First-principles data

AlGeH3CO3 [R-3], (0001)-oriented surface by band alignment in G0W0 (on r2SCAN's bands) => ionisation energy by G0W0 at the most stable face 8.03 eV, electron affinity by G0W0 at the most stable face 0.42 eV
β-InTlS2 by r2SCAN+rVV10 => theoretical least direct gap 1.78 eV; vs observed: smallest direct gap 2.58 eV (layered, 10 K, absorption and reflection spectroscopy)
Ba5O13P3 [P63/m] by r2SCAN => volume 16.8 Å³/atom
CePO4 [P21/c] by r2SCAN+U => density 5.16 g/cm³, energy above competing phases -213 meV/atom; vs observed: density 5.22 g/cm³ (298 K)
BeLa2O4 [Pnma] by derived from HSE06, and from the study of self-trapping (r2SCAN, with the carrier's self-interaction removed), with any spin-orbit correction => theoretical band gap, with any spin-orbit shift, less the depth of the self-trapped hole's level 3.53 eV
CsBO2 [R-3c], (01-12)-oriented surface by r2SCAN+rVV10 => surface energy 0.30 J/m2
InCd5Cu12BiGe5Te24 [C2] by HSEsol => theoretical band gap 0.00 eV
Sr4PtBO3N [P4/nmm], (111) surface by r2SCAN+rVV10 => surface energy 0.84 J/m2